Simulation summary

| Formula | Space group | System | Method | Remark | Result | experiment |
|---|---|---|---|---|---|---|
| Na3Ba2CaP2Sb | No. 38 | - | r2SCAN+D4 | - | lowest optical phonon at the zone centre (negative if imaginary) 62.57 cm⁻¹; mean electronic relative permittivity 7.705; long-wavelength refractive index (mean over directions) 2.776 | - |
| Cs2GeCl5Br | No. 107 | uniaxially strained by +1.6% along [110] | HSE | - | lattice constant a 7.580 Å; lattice constant c 10.43 Å; density 3.301 g/cm³; mean distance to the nearest neighbour 2.643 Å; shortest distance from Br to its first shell of neighbours 2.484 Å; longest distance from Br to its first shell of neighbours 2.484 Å | - |
| Li3InMn4Sn4 | No. 107 | - | r²SCAN | - | formation energy -0.12 eV per atom | - |
| AlLaAg2 | No. 166 | - | SCAN+rVV10 | - | formation energy -0.36 eV per atom | - |
| LiMnO2 (lithium manganese dioxide) | No. 13 | - | r2SCANh | - | largest spin moment on one atom 3.408 μB | LiMnO2 (Pmmn): ordered moment 3.69 μB (for Mn, at 11 K, by neutron diffraction, on a powder) |
| IrAgCu3 | No. 8 | biaxially strained by +3.6% in the (001) plane, cell otherwise fixed | GGA-PBEsol | - | density of states within about 0.2 eV of the Fermi level 0.594 states/eV per atom; energy relative to the unstrained cell 44.50 meV/atom; mean in-plane stress, positive in tension 13.50 GPa | - |
| Ba4SbTe2Cl | I4/mmm | - | r2SCAN+D3(BJ) | doubtful | static dielectric constant 15.7 | - |
| MoO3 (molybdic oxide) | No. 113 | - | GGA-PBEsol | - | volume 14.0 Å³ per atom | MoO3 (Pnma): volume 12.68 Å³/atom (293 K, diffraction) |